CrI2 [P21], -3% uniaxial strain along [100] by PBE+D3(BJ) => net moment 0.00 μB/atom
NiFe [C2/m] by optB86b-vdW => net moment 1.56 μB/atom; vs expt.: Fe0.5Ni0.5 (alloy, Fm-3m): saturation moment per atom = 1.65 μB (magnetisation)
FeNi2 [I4/mmm], +0.8% biaxial strain in the (001) plane by PBEsol => net moment 1.26 μB/atom; vs expt.: unstrained FeNi2 (alloy, Fm-3m): saturation moment per atom = 1.444 μB (2 K, SQUID)
Li5Cr2Fe5O12 [C2] by PBE+U => net moment 0.54 μB/atom
CoNiCuSn [P21/m], +1.5% uniaxial strain along [001], other dimensions held by vdW-DF-cx => net moment 0.32 μB/atom
FeV3O6F2 [Amm2] by r2SCAN => net moment 0.74 μB/atom
MnFeCo3Ni3 [R-3m], +1.6% biaxial strain in the (0001) plane by PBEsol => net moment 1.45 μB/atom
EuPt2Ge2 [P21/c] by PBE+U => net moment 1.41 μB/atom